r2SCAN+rVV10 predicts that LaGeS3 (space group P2_1/c) has an atomic volume of 23.6 Å^3/atom.
r2SCAN+rVV10 gives K2Se (space group Pnma) an atomic volume of 33.2 Å^3/atom. In experiments on K2Se (Fm-3m), the volume is 37.69 Å³/atom (diffraction).
r²SCAN gives Sr11SnV24O72 (space group Pm) an atomic volume of 12.5 Å^3/atom.
r²SCAN gives Sc3AsTe3 (space group P2_1/m) an atomic volume of 27.1 Å^3/atom.
r²SCAN predicts that Sr3Rh2O7 (space group Ccce) has an atomic volume of 13.1 Å^3/atom.
r²SCAN predicts that Co4Ga3Ge (space group Im-3m) has an atomic volume of 11.7 Å^3/atom.
r2SCAN+rVV10 gives Ca3BiAs (space group Pmmn) an atomic volume of 30.2 Å^3/atom.
r²SCAN predicts that CsWCl6 (space group C2/c) has an atomic volume of 29.6 Å^3/atom. When it is measured, the volume is 28.68 Å³/atom (diffraction).
r²SCAN gives MoBe8Sn4Si3As16 (space group I-4) an atomic volume of 20.8 Å^3/atom.
r²SCAN predicts that AuRuTe4 (space group P2/m) (spin polarisation off) has an atomic volume of 27.2 Å^3/atom.
r²SCAN predicts that Zr2Rh (space group I4/mmm) has an atomic volume of 19.3 Å^3/atom.
r²SCAN predicts that FeCo5Ga4 (space group P4/mmm) has an atomic volume of 11.6 Å^3/atom.
r²SCAN predicts that Fe3Ni12Ge (space group P4/mmm) has an atomic volume of 10.9 Å^3/atom.
HSEsol gives LiCu11Nb4Te16 (space group I-42m) an atomic volume of 26.2 Å^3/atom.
r²SCAN gives AgRuTe4 (space group P2/m) an atomic volume of 27.3 Å^3/atom.
r²SCAN predicts that LaCo2GeN (space group Cmcm) has an atomic volume of 14.8 Å^3/atom.
r²SCAN gives Mg7Al22O40 (space group Cm) an atomic volume of 9.4 Å^3/atom.
r2SCAN+U predicts that Ni5HfO4(BO3)2 (space group Pnma) has an atomic volume of 9.8 Å^3/atom. In experiments on it, the volume is 9.78 Å³/atom (diffraction).
r2SCANh predicts that PbBe15Te8S8 (space group C2) has an atomic volume of 19.1 Å^3/atom.
r2SCAN+rVV10 gives La3Pt4Zn4 (space group Immm) an atomic volume of 20.1 Å^3/atom.
r2SCAN+rVV10 gives K4OBr2 (space group I4/mmm) an atomic volume of 30.4 Å^3/atom. Experimentally, K4OBr2 (I4/mmm) has a volume of 31.25 Å³/atom (diffraction).
r²SCAN predicts that strontium monoaluminate (space group P6_322) has an atomic volume of 14.0 Å^3/atom. As measured, SrAl2O4 (P21) has a volume of 13.71 Å³/atom (diffraction).
r²SCAN predicts that Sr2LaO3 (space group Immm) has an atomic volume of 17.1 Å^3/atom.
r²SCAN predicts that D019 yttrium trialuminide (space group P6_3/mmc) has an atomic volume of 19.6 Å^3/atom.
r²SCAN predicts that YScFe4 (space group F-43m) has an atomic volume of 15.6 Å^3/atom.
r²SCAN gives GdICl2 (space group P2_1/m) an atomic volume of 30.1 Å^3/atom.
r²SCAN predicts that 4H-BaRhO3 (space group P63/mmc) has an atomic volume of 13.8 Å^3/atom. Experimentally, it has a volume of 13.78 Å³/atom (diffraction).
r²SCAN gives Ni3In2O8 (space group C2/m) an atomic volume of 10.7 Å^3/atom.
r2SCAN+rVV10 gives ordered ZnTe0.8Se0.2 (space group P3m1) an atomic volume of 27.0 Å^3/atom.
r²SCAN gives Hf3B2 (space group P4/mbm) an atomic volume of 14.6 Å^3/atom.
r²SCAN predicts that ErCoGe (space group Pnma) has an atomic volume of 17.2 Å^3/atom.
r²SCAN predicts that NiIr16Si15 (space group Cm) has an atomic volume of 13.9 Å^3/atom.